DFT results

compound, symmetry, case, method, remark, result, measured
In2SnN, P63/mmc, -, SG4, -, theoretical E_gap 0.00 eV, -
Mn3 Sc2 Ta1, P4/mmm, -, DFT-PBEsol, -, cell volume per atom 15.1 Å³ per atom, -
Al2 Co2 Ir1 Mn2 Pt1, P-4m2, -, DFT-r2SCAN, -, cell volume per atom 13.0 Å³ per atom, -
Ca1 La1 Se2, P4/mmm, -, DFT-HSE06, -, wavenumber of the lowest-lying optical phonon at the Brillouin zone centre (negative if imaginary) 80.71 1/cm, -
Mo1 Nb1 Ni2 Ti4, P4/mmm, -, DFT (LDA), -, theoretical E_gap 0.00 eV, -
ordered Mg0.125Zn0.875O, Cm, "(100) biaxial strain, ε = +1.6%", vdW-DF-C09, -, hole conductivity effective mass (directional harmonic mean) 0.566 m_0, -
K2 S3, Cmc2_1, -, GW (G₀W₀@r2SCAN), -, theoretical E_gap 3.22 eV, -
ordered K0.25Na0.75I, Cmmm, -, r2SCAN-L, -, hole conductivity effective mass (directional harmonic mean) 1.051 m_0, -
RbAgSiCl6, P312, -, rMS-RPBEl, doubtful, hole conductivity effective mass (directional harmonic mean) 4.878 m_0, -
Ge5 Se7, C2/m, "ε_[100] = +3%, uniaxial", DFT-r2SCAN, -, cell length a 13.26 Å; lattice constant b 3.699 Å; c-axis length 12.33 Å; density ρ 5.138 g/cc; average distance from each atom to its closest neighbor 2.559 Å; shortest bond length from Ge to its first coordination sphere 2.525 Å, -
MgZnO2, Pmmn, -, DFT-PBEsol, -, cell volume per atom 9.5 Å³ per atom, -
cubic BaZrO3, Pm-3m, "(110) biaxial strain, ε = -1%", DFT-r2SCAN, without LO-TO splitting, highest-frequency Γ mode without LO–TO splitting 526 1/cm, "unstrained BaZrO3 (cubic perovskite, Pm-3m): highest zone-centre phonon = 516 cm⁻¹ (single crystal, infrared reflectivity with Kramers-Kronig analysis)"
Al2 Fe1 Ir2 Mn1 Zr2, P-4m2, -, PET-OMat-S (machine-learned potential), without LO-TO splitting, highest-frequency Γ mode without LO–TO splitting 324 1/cm, -
Cr1 Li2 Na1 O4, I-42m, pressurized to 7.5 GPa, DFT-PBEsol, -, net magnetization 0.12 Bohr magnetons per atom, -
C10H24Cu2N4O8, P-1, at 1 GPa, PBEsol+U+SOC, not the ground state, net magnetization 0.04 Bohr magnetons per atom, -
Bi2 Nb6 Zn1, P-62m, -, mBEEF, -, cell volume per atom 19.1 Å³ per atom, -
C1 Si1 Ti1 W1, R3m, -, MACE-MPA-0 (machine-learned potential), without LO-TO splitting, highest-frequency Γ mode without LO–TO splitting 564 1/cm, -
Ag6 Ca1 Sn2, P4/mmm, -, SCAN+rVV10, -, cell volume per atom 20.9 Å³ per atom, -
CuAlSe2, P42/m, -, HLE17, -, theoretical E_gap 3.41 eV, CuAlSe2 (I-42d): band gap = 2.6 eV
Ag1 Al2 Li1 Se8 Sn2, Imm2, "ε_[001] = +1%, uniaxial", DFT-HSE06, -, theoretical E_g (direct) 0.895 eV; median optical excitation energy 5.350 eV, -
C6 Fe1 Ge2 N6, P-3, pressurized to 1 GPa, vdW-DF-C09, "doubtful: the cells may differ in a second way, such as a distortion that only some of them made, so their differences needn't come from the stated change", theoretical E_gap 3.60 eV, -
Cu2SnSiBr12, P-1, -, DFT-r2SCAN, -, cell volume per atom 30.8 Å³ per atom, -
Ag1 Cu3, Pmm2, -, DFT (LDA), doubtful, ⟨v_F⟩ 9.414 10⁵ m/s, -
Hf2CoSi2, C2/m, "+3% biaxial strain in the (001) plane, other dimensions held", DFT-r2SCAN, doubtful, elastic strain energy 34.74 meV per atom, -